Calculated properties

DFT-r2SCAN run on AgSn₂Te₃ in P3̄m1, No. 164 finished: bulk modulus B = 50 GPa
DFT-r2SCAN run on ordered Mg₀.₅Hg₀.₂₅Zn₀.₂₅S in I4̄2m, No. 121 finished: bulk modulus B = 63 GPa
DFT-r2SCAN run on AlCoEr in Amm2, No. 38 finished: bulk modulus B = 93 GPa
r2SCAN+rVV10 run on MgInGaSe4 in I-4 finished: bulk modulus B = 37 GPa
DFT-r2SCAN run on Au₅Cu₂ in I4/mmm, No. 139 finished: bulk modulus B = 154 GPa
DFT-r2SCAN run on Ge₂LuRu in Pbam, No. 55 finished: bulk modulus B = 140 GPa
DFT-r2SCAN run on CaGe in Cmcm, No. 63 finished: bulk modulus B = 52 GPa
DFT-r2SCAN run on In₂NiY in Cmcm, No. 63 finished: bulk modulus B = 89 GPa
DFT-r2SCAN run on O₆SbScZn₂ in R3, No. 146 finished: bulk modulus B = 189 GPa
DFT-r2SCAN run on Mn₄N₃ in I4/mmm, No. 139 finished: bulk modulus B = 141 GPa
DFT-r2SCAN run on hexagonal Cl₃CsMg finished: bulk modulus B = 17 GPa
DFT-r2SCAN run on cristobalite-like BO₄P finished: bulk modulus B = 64 GPa [experiment: bulk modulus = 56 GPa (powder, high-pressure X-ray diffraction)]
DFT-r2SCAN run on AsHf₂Ni in P2₁/m, No. 11 finished: bulk modulus B = 162 GPa
DFT-r2SCAN run on SrZnGe2 in Cmcm finished: bulk modulus B = 58 GPa
DFT-r2SCAN run on AgBaP in P6₃/mmc, No. 194 finished: bulk modulus B = 56 GPa
r2SCAN+U run on Cr₂O₇Sc₂ in C2/m, No. 12 finished: bulk modulus B = 157 GPa
DFT-r2SCAN run on BaMg₂S₃ in Immm, No. 71 finished: bulk modulus B = 58 GPa
DFT-r2SCAN run on TaFeSi2 in Immm finished: bulk modulus B = 208 GPa
r2SCAN+U run on Ca3WO6 in P21/c finished: bulk modulus B = 132 GPa
DFT-r2SCAN run on InMn₂Ti₃ in P3m1, No. 156 finished: bulk modulus B = 88 GPa
DFT-r2SCAN run on MnRhTi₂ in Fm3̄m, No. 225 finished: bulk modulus B = 207 GPa
DFT-r2SCAN run on ordered CuGa₀.₅Al₀.₅S₂ in I4̄, No. 82 finished: bulk modulus B = 87 GPa
r2SCAN+rVV10 run on ordered MgGe₀.₅Si₀.₅N₂ in Pc, No. 7 finished: bulk modulus B = 176 GPa
DFT-r2SCAN run on NiAs-type CuSn in P6₃/mmc, No. 194 finished: bulk modulus B = 90 GPa